DFT results

compound & symmetry & system & experimental value & method & remark & result \\
\hline
PbCdS2 & R3m & same cell size and shape as PbCdSe2 & - & HSE06@PBE & - & calculated direct gap Eg,dir 2.505 eV \\
zinc-blende ZnSe & F-43m & - & formation enthalpy -163 kJ/mol & DFT-LDA & - & heat of formation -0.7 eV/atom \\
stannous oxide & - & sheet, -0.8% in-plane biaxial strain & - & MACE-MPA-0 (machine-learned potential) & without LO-TO splitting & ω_max(Γ) 409 1/cm \\
ordered PbGe0.5Sn0.5 & P-4m2 & - & - & vdW-DF-cx & - & Debye temperature from elastic wave velocities 146.4 K \\
MnSi2 & I4/mmm & - & - & DFT (PBE) & - & magnetization M 0.3 Bohr magnetons per atom \\
Sr2HfZrO6 & C2/m & - & - & DFT (PBE) & - & volume per atom 14 A^3/atom \\
Co3Ni2Si10 & I4/mmm & -0.8% (110) biaxial strain & - & DFT (PBE) & - & cell parameter a 3.803 angstrom; unit-cell parameter c 26.69 angstrom; density ρ 4.947 g cm⁻³; mean NN distance 2.311 angstrom; shortest Co–X distance (X in the first shell) 2.296 angstrom; maximum distance from Co to its first-shell neighbors 2.332 angstrom \\
CaPbHfTiO6 & I-4 & -2% biaxial strain in the (110) plane & - & PET-MAD-S 1.6+D3(BJ) (machine-learned potential) & - & energy relative to the unstrained structure 12.48 meV per atom; mean in-plane stress (negative in compression) -8.413 GPa \\
In3Ga2AlN6 & P3m1 & - & - & PET-OMat-S (machine-learned potential) & - & K0 141 GPa \\
CrTiCN & P4/mmm & -3% [100] uniaxial strain, lateral dimensions fixed & - & DFT-LDA & not the ground state & mean NN distance 2.027 angstrom; shortest C–X distance (X in the first shell) 2.027 angstrom; maximum distance from C to its first-shell neighbors 2.050 angstrom \\
MoRu3 & P3m1 & ε_[0001] = +2%, uniaxial & - & DFT (PBE) & - & mean density of states in a window of roughly ±0.4 eV centred on EF 0.956 states/eV per atom; energy relative to the unstrained structure 8.275 meV per atom; axial stress under uniaxial loading (tensile positive) 9.352 GPa \\
TaFeSi & Pnma & - & - & DFT (PBE) & - & largest on-site spin moment 0.000 Bohr magnetons \\
SnSrZr2O6 & P4/mmm & - & - & SevenNet-l3i5 (machine-learned potential) & - & volume per atom 15 A^3/atom \\
La3Ni5P & Imma & - & - & DFT (PBE) & - & largest on-site spin moment 0.000 Bohr magnetons \\
defect chalcopyrite mercury indium selenide & - & -0.75% (001) biaxial strain & - & DFT (PBE) & - & conduction-band effective mass 0.09 m0 \\
Cs2Pb2Cl3I3 & Pmm2 & - & - & HSE06@PBE & - & calculated direct gap Eg,dir 2.419 eV \\
cadmium gallium sulfide & Fd-3m & - & CdGa2S4 (I-4): refractive index 2.3 (in the basal plane); CdGa2S4 (I-4): electronic permittivity 6.2 (along c, 300 K) & DFT (PBEsol) & - & lowest ω_opt(Γ) (< 0 if imaginary) 67.79 1/cm; mean clamped-ion dielectric constant 7.935; orientationally averaged refractive index in the long-wavelength limit 2.817; double refraction (ne − no) 0.000 \\
cubic perovskite potassium magnesium trifluoride & - & - & bulk modulus 75.6 GPa (298 K, ultrasonic pulse superposition) & SevenNet-0 (machine-learned potential) & - & K0 69 GPa \\
ordered Sn0.5Si0.5O2 & Cmmm & same cell size and shape as GeSiO4 & - & r2SCAN meta-GGA & - & calculated energy gap 4.4 eV \\
ordered Ge0.25Si0.75O2 & P2/m & +3% [100] uniaxial strain, lateral dimensions fixed & - & rigid-ion Morse (force field) & - & energy relative to the unstrained structure 10.27 meV per atom; axial stress under uniaxial loading (tensile positive) 12.23 GPa \\
Hf3Co3GeSi2 & P-6 & +4.5% shear strain between [11-20] and [0001] & - & DFT (PBEsol) & - & mean NN distance 2.468 angstrom; shortest Co–X distance (X in the first shell) 2.370 angstrom; maximum distance from Co to its first-shell neighbors 3.113 angstrom \\
Li4PCl & R-3m & -3% (0001) biaxial strain & - & DFT (PBEsol) & - & energy relative to the unstrained structure 9.134 meV per atom; mean in-plane stress (negative in compression) -2.680 GPa \\
WSeTe & - & sheet & - & PW91 & - & heat of formation -0.3 eV/atom \\
Y2Te2S & R-3m & - & - & MACE-MPA-0+D3(BJ) (machine-learned potential) & - & C11 51.54 GPa; C12 0.90 GPa; C13 7.38 GPa; C33 39.87 GPa; C44 0.57 GPa \\
Al4TeSe2S & P3 & - & - & MACE-MPA-0+D3(BJ) (machine-learned potential) & - & K0 33 GPa \\
rhombohedral tungsten disulphide & - & ε_[0001] = +1%, uniaxial & unstrained WS2 (R3m): volume 17.74 Å³/atom (diffraction) & PBE+D3(BJ) & - & volume per atom 18 A^3/atom \\
LaRu2Ge2 & I4/mmm & -1% (110) biaxial strain & - & DFT (PBEsol) & - & out-of-plane strain normal to (110) 0.644 % \\
AuLiGa & F-43m & same cell size and shape as AuZnGa & - & MACE-MPA-0 (machine-learned potential) & - & Voigt–Reuss–Hill shear modulus 4.52 GPa; VRH Young's modulus 13.16 GPa; C11 58.06 GPa; C12 43.35 GPa; C44 3.23 GPa; Poisson's ratio νH in the Hill approximation 0.455 \\
ordered HgS0.25Te0.75 & P-4m2 & - & - & Stillinger-Weber (force field) & - & K0 47 GPa \\
silicon(IV) sulfide & P42/mnm & - & SiS2 (I-42d): volume 21.34 Å³/atom (diffraction) & DFT (PBEsol) & - & volume per atom 17 A^3/atom \\
In3NAs2 & I-4m2 & - & - & r2SCAN meta-GGA & - & C44 38.20 GPa; Poisson's ratio νH in the Hill approximation 0.316; empirically estimated Vickers hardness 4.726 GPa; polycrystalline longitudinal elastic wave velocity vl 4.406 km s⁻¹; S-wave velocity of the polycrystalline material 2.286 km s⁻¹; Debye temperature from elastic wave velocities 266.0 K \\
BeZnS2 & P3m1 & - & - & DFT (PBE) & without LO-TO splitting & ω_max(Γ) 550 1/cm \\